Crystal	Symmetry	System	Functional	Remark	Result	expt.
In6P2As3Sb	C2	neutral In-on-As antisite (site 3 of 3), 36-atom cell, from the pure elements	MACE-MPA-0+D3(BJ) (machine-learned potential)	-	ΔEf 1.5 eV	-
rhombohedral ordered Sn0.2Ge0.8Se0.8Te0.2 (11-20)	R3m	8.0 Å thick film	LAK	doubtful: it includes the strain energy of another functional's geometry	γ_surf 0.1 J/m²	-
orthorhombic ordered PbS0.5Te0.5	Pmc21	-	DFT (r2SCAN)	-	lattice parameter a 4.346 Å; cell length b 7.278 Å; c 8.317 Å	-
monoclinic ordered SrPdSi1.5Ge1.5	C2	-	hybrid DFT (HSE06)	doubtful: it includes the strain energy of another functional's geometry	enthalpy of formation -0.6 eV/atom	-
hexagonal AgC3Ti4	P63/mmc	Cu_Ag, 16.7% Cu-doped	DFT (r2SCAN)	-	lattice parameter a 3.067 Å; c 23.78 Å; average bond length at the dopant site (12 nearest neighbors) 2.977 Å; ΔV_atom/V_atom -0.714 %	-
monoclinic Ba2CoN2 (010)	C2/m	5.6 Å thick film	vdW-DF-cx	doubtful: it includes the strain energy of another functional's geometry	γ_surf 0.8 J/m²	-
VRu8	I4/mmm	-	DFT (r2SCAN)	-	cell volume per atom 14 Å³/atom	-
tetragonal BaP4Pd2	I4/mmm	-	DFT (r2SCAN)	-	lattice parameter a 6.830 Å; c 5.986 Å; mass density 5.638 g cm⁻³; average nearest-neighbour interatomic distance 2.419 Å; mean Pd–neighbor distance (4 nearest neighbors) 2.389 Å	a = 6.831, c = 5.936 Å (single crystal, single-crystal X-ray diffraction)
tetragonal SiTaV (100)	P4/nmm	15.8 Å thick film	DFT (r2SCAN)	-	average nearest-neighbour interatomic distance 2.527 Å; geometric slab thickness excluding atomic radii 14.37 Å; shortest nearest-neighbor distance 2.472 Å	-
tetragonal Pd7V (100)	I4/mmm	5.8 Å thick film	DFT (PBEsol)	-	density of states within about 0.2 eV of the Fermi energy 1.140 states/eV per atom; spin polarisation of the electronic states near the Fermi level 27.34 %; maximum site-projected spin moment 1.088 Bohr magnetons	-
C15 Co2Nb	-	Rh_Nb, site fraction 1/8	DFT (r2SCAN)	-	spin polarisation of the electronic states near the Fermi level -15.42 %; maximum site-projected spin moment 1.864 Bohr magnetons	-
wurtzite SZn	-	Pt_Zn, site fraction 1/18	HISS	-	computed gap between the highest occupied and lowest unoccupied levels 1.883 eV; net spin magnetization integrated over the cell 2 Bohr magnetons; maximum site-projected spin moment 1.075 Bohr magnetons	-
orthorhombic Ag11NiSn4	Pmm2	Au_Ag (site 1 of 7), site fraction 1/22	hybrid DFT (HSE06)	-	energy of substitution -0.2 eV	-
monoclinic Hf2S4Se2V	C2/m	freestanding sheet, 1 monolayer	r2SCAN+D3(BJ)	-	net magnetization 0.1 μB per atom	-
cubic CuInNi4	F-43m	O_i^{0}, 24-atom supercell, referenced to the pure elements	BLYP	not the ground state; doubtful: it includes the strain energy of another functional's geometry	ΔEf 0.1 eV	-
tetragonal S3Sr	P-421m	-	mBEEF	-	computed minimum direct band gap 2.189 eV	-
rhombohedral ordered Cs0.8K0.2H	R-3m	-	GAM	doubtful	CBM effective mass 0.48 m₀	-
tetragonal Nb14SnTa	P4/mmm	V_Nb^{0} (site 2 of 5), calculated in a cell of 32 atoms	HSEsol	-	density of states within about 0.4 eV of the Fermi energy 0.836 states/eV per atom	-
cubic AlCoMn2	F-43m	Cd_Mn (next to 4 Co and 4 Mn), site fraction 1/16	r2SCANh	-	computed gap between the highest occupied and lowest unoccupied levels 0.000 eV	-
monoclinic ordered In0.8Ga0.2P0.2As0.8 (010)	Cm	6.3 Å thick film	hybrid DFT (HSE06)	-	ionization energy 5.4 eV	-
tetragonal Ga2ScZn2 (100)	I4/mmm	5.9 Å thick film	hybrid DFT (HSE06)	doubtful: it includes the strain energy of another functional's geometry	γ_surf 1.3 J/m²	-
Y3Zn2Ga	P-3m1	-	DFT (PBEsol)	-	C33 142.5 GPa; C44 34.53 GPa; polycrystalline Poisson's ratio ν (Hill average) 0.261; longitudinal sound speed in the polycrystalline material 4.547 km/s; transverse sound velocity vt of the polycrystalline aggregate 2.587 km/s; θD from elastic constants 306.3 K	-
CaRu2GeAs	I4mm	(100) surface, 6.3 Å film	DFT (PBEsol)	-	work function 4.3 eV	-
TaW7	P-4m2	-	HISS	-	density of states within about 0.4 eV of the Fermi energy 0.398 states/eV per atom	-